Within r2SCAN meta-GGA, Hf₆Rh₃Au₄Sn₇ (space group No. 146) is found to have an atomic volume of 22.5 Å³ per atom.
In experiments on NaEuAsS4 (Ama2), the volume is 24.06 Å³/atom (100 K, diffraction). Within r2SCAN meta-GGA, NaEuAsS₄ (space group No. 40) is found to have an atomic volume of 24.1 Å³ per atom.
Cu2GeTe3 (space group Cc) was studied in HSE06 hybrid DFT, where its atomic volume equals 27.1 Å³ per atom.
Zr₅Te₃ (space group No. 193) was studied in r2SCAN meta-GGA, where its atomic volume equals 22.5 Å³ per atom.
AgS2 (space group Pnnm) was studied in DFT (PBE), where its atomic volume equals 20.6 Å³ per atom.
Experimentally, FeO (R-3m) has a volume of 10.04 Å³/atom (12 K, diffraction). FeO (space group No. 40) was studied in r²SCAN+U, where its atomic volume equals 11.8 Å³ per atom.
Within r²SCAN+U, NiMnCrO₄ (space group No. 74) is found to have an atomic volume of 10.4 Å³ per atom.
LaAg₄F₁₂ (space group No. 204) was studied in r2SCAN meta-GGA, where its atomic volume equals 17.2 Å³ per atom.
Li₃CrH₂O₂ (space group No. 65) was studied in PBE0, where its atomic volume equals 8.0 Å³ per atom.
Within r2SCAN meta-GGA, Y₃ScH₄ (space group No. 225) is found to have an atomic volume of 16.2 Å³ per atom.
Within r2SCAN meta-GGA, TiOsZnSn (space group No. 216) is found to have an atomic volume of 15.9 Å³ per atom.
When MgAu2F8 (P21/c) is measured, the volume is 14.02 Å³/atom (diffraction). MgAu₂F₈ (space group No. 2) was studied in r2SCAN meta-GGA, where its atomic volume equals 15.3 Å³ per atom.
As measured, CaTiF6 (R-3m) has a volume of 16.99 Å³/atom (diffraction). CaTiF6 (space group R-3) was studied in r²SCAN+U, where its atomic volume equals 16.5 Å³ per atom.
Within r²SCAN+rVV10, V2ClF5 (space group C2/m) is found to have an atomic volume of 15.0 Å³ per atom.
Within DFT (PBE), YSc₄Rh (space group No. 63) is found to have an atomic volume of 23.6 Å³ per atom.
K2MoO3F (space group I4mm) was studied in r2SCAN meta-GGA, where its atomic volume equals 14.8 Å³ per atom.
Within DFT (PBE), double perovskite Sr₂CrRuO₆ (space group No. 225) is found to have an atomic volume of 11.9 Å³ per atom.
In experiments on Na3Fe5O9 (C2/c), the volume is 12.59 Å³/atom (diffraction). Within r²SCAN+U, Na₃Fe₅O₉ (space group No. 1) is found to have an atomic volume of 13.9 Å³ per atom.
RhAuSnBi₃ (space group No. 8) was studied in r2SCAN meta-GGA, where its atomic volume equals 25.5 Å³ per atom.
Within r2SCAN meta-GGA, GdPd2Pb (space group Fm-3m) is found to have an atomic volume of 20.4 Å³ per atom.
Within r2SCAN meta-GGA, Er₂Rh₃Ge (space group No. 166) is found to have an atomic volume of 17.3 Å³ per atom.
Experimentally, Ba2BiInSe5 (Cmc21) has a volume of 30.29 Å³/atom (293 K, diffraction). Ba₂BiInSe₅ (space group No. 36) was studied in DFT (PBE), where its atomic volume equals 31.5 Å³ per atom.
Within r2SCAN meta-GGA, Mn₂Co₃Ge (space group No. 71) is found to have an atomic volume of 11.5 Å³ per atom.
Cs₃FeO₄ (space group No. 42) was studied in r²SCAN+U, where its atomic volume equals 22.9 Å³ per atom.